Computed values

Within r²SCAN+rVV10, KLa2Se3 [No. 164] is found to have a share of the equilibrium shape on {0001} of 10 %. Within r2SCAN, the (11-20) surface of Ti3PtC [R-3c] is found to have a work function of 2.8 eV. A (101) slab of MoNiB2 [No. 62] (treated as non-magnetic) was studied in r2SCAN, where its surface energy equals 2.9 J/m². Lu16Zr15SiO56 [Cm] was studied in r2SCAN, where its formation energy equals -3.7 eV per atom. Within r²SCAN+rVV10, Ba3Bi2MgO9 [No. 194] is found to have a net magnetic moment of 0.0 μB per atom. Within r2SCAN, SrMg2Sb2 [No. 164] is found to have a bulk modulus of 41 GPa. BaNi2Cd [No. 51] was studied in r2SCAN, where its volume equals 22 Å³ per atom. A (100) slab of TmIrO4 [No. 14] was studied in r2SCAN, where its adsorption energy of O by r2SCAN equals 2.652 eV, its adsorption energy of OOH by r2SCAN equals 3.96 eV and its adsorption energy of O less that of OOH by r2SCAN equals -1.31 eV. IrN2 [P21/c] was studied in HSE06, where its computed least direct gap equals 1.77 eV and its computed band gap with spin-orbit coupling equals 1.13 eV. Within HSE06, PbZn11Mo12O48 [C2] is found to have a volume of 13 Å³ per atom. Within an estimate of Ce³⁺'s light (r²SCAN+U ΔSCF and a learned potential's force constants), elpasolite Rb2NaYF6 is found to have an estimated Stokes shift of Ce³⁺ of 0.20 eV and an estimated width of each of Ce³⁺'s two emission bands at 300 K of 180 meV. SrHg2Cd9 [No. 141] was studied in r2SCAN, where its energy of the cheapest swap of two unlike atoms equals -0.01 eV. Within r2SCAN, a neutral oxygen vacancy in NaHgAsO4 [No. 63] (O-rich) is found to have a formation energy of 2.1 eV. CuZnGaSe3 [No. 8] was studied in r²SCAN+rVV10, where its net magnetic moment equals 0.0 μB per atom. Within r2SCAN, Ag2MgGeO4 [No. 82] is found to have a bulk modulus of 103 GPa. A neutral gallium vacancy in Sr3Pt2Ga [No. 62] was studied in r2SCAN, where its change of the net moment by a vacancy equals 0.00 μB. Within DD-r²SCANH with spin-orbit coupling, CdBeS2 [I-42d] is found to have a computed band gap of 4.1 eV. Within LDA, Mg3Rh3Ga [No. 65] is found to have a volume of 16 Å³ per atom. LiPt7 [No. 225] was studied in PBEsol, where its formation energy equals -0.2 eV per atom. A (110) slab of HoZr3Ir2 [No. 227] was studied in r2SCAN, where its surface energy equals 1.6 J/m². Within r2SCAN, Ta11NbN12 [No. 155] is found to have a net magnetic moment of 0.0 μB per atom. Within LDA, Zr2AsTe2 [No. 166] is found to have a density of 7.02 g/cm³, an energy above competing phases of -27 meV/atom and a states at Fermi level of 0.40 per eV per atom. Within r2SCAN, Ti3GeO8 [No. 21] is found to have a density of 4.25 g/cm³, an energy above competing phases of 29 meV/atom and a cohesive energy of 6.29 eV/atom. Within r2SCAN, Co3Pt5 [Cmmm] is found to have a formation energy of -0.1 eV per atom.